Within PBEsol, a (100) film of Ta3WMo2 (about 9 Å thick (on the ordered crystal's own axes)) is found to have a lattice constant a of 4.461 Å, a lattice constant b of 9.592 Å, a mean distance to the nearest neighbour of 2.709 Å and a height between the outermost atoms of 6.924 Å.
Ni substituting for Ta (site 1 of 2) in BiTaO4 (P-1) (1 in 4) was studied in r²SCAN, where its theoretical widest gap near the Fermi level equals 2.075 eV and its theoretical gap between filled and empty levels equals 0.236 eV. As measured, undoped BiTaO4 (P-1) has a band gap of 3.06 eV (powder, UV-vis diffuse reflectance).
Ta5Nb2Ni6 (R-3m) was studied in r²SCAN, where its density of states within about 0.4 eV of the Fermi level equals 0.918 states/eV per atom.
Within optB88-vdW, Ag substituting for Ca in CaAuBi (F-43m) (1 in 8) is found to have a density of states within about 0.4 eV of the Fermi level of 0.178 states/eV per atom.
Within PBEsol+D3(BJ), the (010) surface of CsGaCl3 (P-1) (6.6 Å film) is found to have a theoretical band gap of 3.89 eV.
The N<sub>O</sub> defect in Ac2 Mg1 Ni1 O6 (No. 225) (substitution level 1/24) was studied in r²SCAN, where its lattice constant a equals 7.825 Å, its mean distance from the doped site to its 2 nearest neighbours equals 1.962 Å and its change in volume per atom equals 0.392 %.
Within HSE12s, Ag3 Na1 Ra2 S8 Si2 (No. 3) is found to have an onset of strong absorption (10 per μm) of 4.071 eV, a reflectance at 589 nm of 17.45 %, a refractive index at 589 nm of 2.435, an extinction coefficient at 589 nm of 0.000, a refractive index at 193 nm of 2.752 and an extinction coefficient at 193 nm of 1.387.
The Si<sub>Ga</sub> defect (next to 1 Ga, 1 S and 2 Te) in a sheet of Ga2 S1 Te1 (substitution level 1/16) was studied in SOGGA (remark: doubtful: it includes the strain energy of another functional's geometry), where its substitution energy equals 1.20 eV.
The Fe<sub>Co</sub> defect in cobalt monoboride (No. 141) (substitution level 1/16) was studied in PBEsol, where its density of states within about 0.4 eV of the Fermi level equals 0.703 states/eV per atom, its spin polarisation near the Fermi level equals -14.19 % and its largest spin moment on one atom equals 1.127 μB.
A neutral Hf vacancy (site 3 of 5) in Hf5ZrN4O6 (Cm) (32-atom cell, from the pure elements) was studied in MACE-MPA-0 (machine-learned potential), where its defect formation energy equals 10.00 eV.
Within vdW-DF-cx, the neutral Cr<sub>Zn</sub> defect in Co2 Cr1 Zn2 (No. 139) (cell size N<sub>atoms</sub> = 25) is found to have a density of states within about 0.4 eV of the Fermi level of 0.864 states/eV per atom, a spin polarisation near the Fermi level of 6.19 %, a net spin moment of the cell of 2.973 μB and a largest spin moment on one atom of 2.626 μB.
Within r²SCAN, the Ag<sub>Si</sub> defect (site 1 of 2) in silica (No. 72) (substitution level 1/18) is found to have a net spin moment of the cell of 1 μB and a largest spin moment on one atom of 0.170 μB.
The (11-20) facet of Rb1 Sc1 Te2 (No. 194) (film thickness 6.4 Å) was studied in HISS+SOC, where its ionization potential equals 4.57 eV.
Within PBEsol, the (1 0 0) facet of Cu2 Ni1 Si1 (No. 119) (film thickness 3.6 Å) is found to have a surface energy of 1.70 J/m².
Within HSE12, In1 Sc1 Y1 Zn1 (No. 216) is found to have a density of states within about 0.4 eV of the Fermi level of 0.461 states/eV per atom.
In2 P1 Sb1 (No. 122) was studied in r²SCAN, where its hole mass (harmonic mean over directions) equals 0.080 m_e, its shear modulus (Hill average) equals 28.03 GPa, its Young's modulus (Hill average) equals 71.79 GPa, its elastic constant C11 equals 79.71 GPa, its elastic constant C12 equals 41.79 GPa and its elastic constant C13 equals 42.30 GPa.